Simulation summary

gadolinium zirconate in C2/m
functional: DFT (PBEsol)
magnetization M: 1.3 Bohr magnetons per atom

Pt3Ni in P4/mmm, uniaxially strained by +1.6% along [001], zero transverse strain
functional: WC
magnetization M: 0.4 Bohr magnetons per atom

DyRu2Si2 in I4/mmm
functional: MS-PBEl
magnetization M: 1.0 Bohr magnetons per atom

TlNiRhCl6 in P-31m
functional: rev-vdW-DF2
magnetization M: 0.2 Bohr magnetons per atom

UAsTe in P4/nmm
functional: HSE06 hybrid DFT
magnetization M: 0.7 Bohr magnetons per atom
experiment: UAsTe (I4/mmm): saturation moment per atom 0.43 μB (magnetization)

CuMnOF3 in P21
functional: r2SCAN meta-GGA
magnetization M: 0.0 Bohr magnetons per atom

Ta2WFe in P4/mmm, antiferromagnetic order between adjacent (001) planes
functional: HSE06 hybrid DFT
magnetization M: 0.0 Bohr magnetons per atom

VBAsO in P4/nmm
functional: DFT (PBEsol)
magnetization M: 0.7 Bohr magnetons per atom

γ′-tetracobalt nitride, +0.75% (001) biaxial strain
functional: PBEsol+SOC
magnetization M: 1.2 Bohr magnetons per atom

Ta2Mo5Co in Pmmm, on the lattice of W2Mo5Co
functional: HISS
magnetization M: 0.2 Bohr magnetons per atom

V2Ti2O7 in Fd-3m, fixed Al2Ti2O7 cell
functional: DFT-LDA
magnetization M: 0.4 Bohr magnetons per atom

Zr2FeZn3 in P63/mmc
functional: DFT-LDA
magnetization M: 0.1 Bohr magnetons per atom